DFT results

Task: estimate the PET-MAD-S 1.6+D3(BJ) (machine-learned potential) result for OSe₅Zn₆ (P31m, #157).
Answer: atomic volume 20.1 A^3/atom

Q: What does mBEEF give for CdN₂Si (I4̄2d, #122) (pressurized to 15 GPa)?
A: The atomic volume is 11.0 A^3/atom.

Task: estimate the HSE06 result for TaPt3 (Pm-3m).
Answer: atomic volume 15.5 A^3/atom
Measurements on TaPt3 (Pmmn) find a volume of 15.39 Å³/atom (diffraction).

Task: estimate the r2SCAN result for half-Heusler AsIrTi (pressurized to 2 GPa).
Answer: atomic volume 16.9 A^3/atom

Task: estimate the r2SCAN result for MgAl2TiO6 (R3).
Answer: atomic volume 9.3 A^3/atom

Q: What does r2SCAN give for ordered In₀.₂Ga₀.₈P₀.₆As₀.₄ (R3m, #160) (uniaxial [112̄0] strain of +1%)?
A: The atomic volume is 22.4 A^3/atom.

Q: What does BEEF-vdW give for Fe₂PbTi (Fm3̄m, #225)?
A: The atomic volume is 14.6 A^3/atom.

Q: What does PBEsol give for NaTe₂Tl (R3̄m, #166)?
A: The atomic volume is 30.7 A^3/atom.

Task: estimate the r2SCAN result for YLiGa (P63/mmc) (at 4 GPa).
Answer: atomic volume 19.9 A^3/atom

Q: What does LDA give for ordered In₀.₅Ga₀.₅P₀.₅Sb₀.₅ (Cc, #9)?
A: The atomic volume is 26.0 A^3/atom.

Q: What does vdW-DF2 give for Au2ZnSiS4 (I-42m)?
A: The atomic volume is 23.0 A^3/atom.

Q: What does optPBE-vdW give for AsO₅Ta (P4/nmm, #129) (uniaxial [110] strain of -2.4%)?
A: The atomic volume is 13.1 A^3/atom.

Task: estimate the HSEsol result for In₂Pt₂Sr (I4/mmm, #139).
Answer: atomic volume 22.5 A^3/atom

Q: What does Stillinger-Weber (force field) give for ordered Cd₀.₆Hg₀.₄Se₀.₆Te₀.₄ (Cm, #8)?
A: The atomic volume is 30.1 A^3/atom.

Q: What does HSE06 give for Ir₂Pt (Immm, #71)?
A: The atomic volume is 14.3 A^3/atom.

Q: What does PBEsol give for SiGeO4 (P1)?
A: The atomic volume is 13.2 A^3/atom.

Task: estimate the MACE-MPA-0 (machine-learned potential) result for ordered Hf₀.₅Zr₀.₅Hg (P4mm, #99).
Answer: atomic volume 21.7 A^3/atom

Task: estimate the MACE-MPA-0 (machine-learned potential) result for TiNb2Al2 (P4/mbm).
Answer: atomic volume 17.1 A^3/atom

Q: What does WC give for titanium orthosilicate (TiSiO₄) (F4̄3m, #216) ((001) in-plane biaxial strain of +1.5%)?
A: The atomic volume is 20.9 A^3/atom.

Q: What does HSE06 give for CaCd₂Te₅Zn₂ (R3m, #160) (uniaxial [0001] strain of -1.5%)?
A: The atomic volume is 34.1 A^3/atom.

Task: estimate the PET-OMAD-S (machine-learned potential) result for ordered Sn₀.₂₅Ge₀.₇₅ (P4̄m2, #115) ((001) in-plane biaxial strain of +1%).
Answer: atomic volume 25.9 A^3/atom

Q: What does r2SCAN give for Al₃Zn₂ (R3̄m, #166)?
A: The atomic volume is 15.4 A^3/atom.

Task: estimate the r2SCAN result for Br₄Cs₄FrH (I4/m, #87) (uniaxial [100] strain of +1.5%).
Answer: atomic volume 47.2 A^3/atom

Q: What does r2SCAN give for NP₅Rb₂ (Fmmm, #69)?
A: The atomic volume is 32.1 A^3/atom.

Q: What does GFN1-xTB (tight binding) give for GaAlAs2 (P3m1) (+1.5% biaxial strain in the (0001) plane)?
A: The atomic volume is 23.3 A^3/atom.

Q: What does HSE06+D3 give for Sc2SSe2 (R-3m)?
A: The atomic volume is 23.3 A^3/atom.

Q: What does PBEsol give for AgBa₄Li₃P₄ (Imm2, #44)?
A: The atomic volume is 24.7 A^3/atom.

Task: estimate the HSE06 result for BePbS₄Zn₂ (I4̄2m, #121).
Answer: atomic volume 21.0 A^3/atom

Q: What does PET-MAD-S 1.6 (machine-learned potential) give for CNTi₃W (Amm2, #38)?
A: The atomic volume is 12.4 A^3/atom.

Q: What does MACE-MPA-0 (machine-learned potential) give for ordered Ge₀.₇Si₀.₃ (R3m, #160) ((112̄0) in-plane biaxial strain of +2.4%)?
A: The atomic volume is 23.2 A^3/atom.

Task: estimate the HSE06 result for AsBa₄ClSe₂ (P2/m, #10).
Answer: atomic volume 36.5 A^3/atom

Task: estimate the LDA result for TaCu2Al (P4mm).
Answer: atomic volume 13.3 A^3/atom